compound & symmetry & theory & remark & formation energy [eV per atom] & experimental value \\
\hline
ordered Mg$_{0.4}$Hg$_{0.6}$O & Imm2, #44 & DFT (PBEsol) & - & -1.2 & - \\
MnSe$_{4}$SrTi & Imma, #74 & DFT (PBEsol) & - & -1.0 & - \\
Cl$_{6}$InLiTl$_{2}$ & P4/mmm, #123 & DFT (PBE) & doubtful: it includes the strain energy of another functional's geometry & -1.2 & - \\
In2NP & R3m & DFT (PBE) & - & 0.1 & - \\
HfZrO4 & P-4m2 & DFT (PBE) & - & -3.4 & - \\
WReS$_4$ & P-6m2, No. 187 & PBE+D3(BJ) & - & -0.7 & - \\
TlPbI3 & Pm-3m & revPBE & - & -0.6 & - \\
FGaH$_{2}$ & P4/mmm, #123 & DFT (PBE) & - & -0.7 & - \\
AgHTa$_2$O$_6$ & R3, No. 146 & vdW-DF & doubtful: it includes the strain energy of another functional's geometry & -2.1 & - \\
CoO$_{2}$Zn & Cm, #8 & DFT (PBE) & doubtful: it includes the strain energy of another functional's geometry & -1.0 & - \\
Co$_{2}$MoNi & Pmm2, #25 & DFT (PBEsol) & doubtful: it includes the strain energy of another functional's geometry & 0.1 & - \\
NbO$_{8}$Ta$_{2}$W & Imm2, #44 & DFT (r2SCAN) & doubtful: it includes the strain energy of another functional's geometry & -2.6 & - \\
NbO$_{4}$Ti & Pmn2$_{1}$, #31 & MACE-MPA-0 (machine-learned potential) & - & -2.9 & - \\
InB3P4 & P-43m & MACE-MPA-0 (machine-learned potential) & - & 0.1 & - \\
AgIn$_{2}$Sn & R3m, #160 & DFT (PBEsol) & - & 0.1 & - \\
Ca$_{2}$NaNb$_{3}$O$_{10}$ & P4/mmm, #123 & MACE-MPA-0 (machine-learned potential) & - & -2.8 & - \\
AgSbSSe & R3m & LAK & doubtful: it includes the strain energy of another functional's geometry & -0.2 & - \\
AgAuCl$_{2}$ & R3m, #160 & DFT (PBEsol) & - & -0.1 & - \\
CuZnF4 & Cmmm & DFT-LDA & - & -2.1 & - \\
N$_{3}$TaW$_{2}$ & I4/mmm, #139 & DFT (PBEsol) & - & -0.5 & - \\
RbKMnAs2 & Cmcm & DFT (PBE) & - & -0.3 & - \\
ScGa3N4 & Pm & PET-OMat-S (machine-learned potential) & - & -0.8 & - \\
Al4PAs3 & Amm2 & PET-MAD-S 1.6 (machine-learned potential) & - & -0.6 & - \\
In3GaO6 & R3 & DFT (PBE) & - & -1.7 & - \\
BCo$_{6}$HfZr & P4mm, #99 & SevenNet-0 (machine-learned potential) & doubtful: it relaxed to a cell whose proportions differ from the given one's by over 8% & -0.4 & - \\
ordered LiTa$_{0.5}$Nb$_{0.5}$O$_{3}$ & C2/c, #15 & MACE-MPA-0 (machine-learned potential) & - & -2.7 & - \\
AgLaOS & P3m1, #156 & DFT (r2SCAN) & - & -2.0 & - \\
O$_{3}$W & Pbca, #61 & DFT (r2SCAN) & - & -2.3 & O3W (P21/c): formation enthalpy = -842.9 kJ/mol \\
epsilon-GaTe & - & PET-OMAD-S (machine-learned potential) & doubtful: it includes the strain energy of another functional's geometry & -0.3 & GaTe (C2/m): formation enthalpy = -78 kJ/mol (298 K, calorimetry) \\
YScN2 & Imma & DFT-LDA & doubtful: it includes the strain energy of another functional's geometry & -2.2 & - \\
ordered AlSb$_{0.25}$As$_{0.5}$P$_{0.25}$ & P$\bar{4}$2m, #111 & PET-OMAD-S+D3(BJ) (machine-learned potential) & - & -0.3 & - \\
ordered ScTe$_{0.5}$Se$_{0.5}$ & P3m1, #156 & rev-vdW-DF2 & - & -1.3 & - \\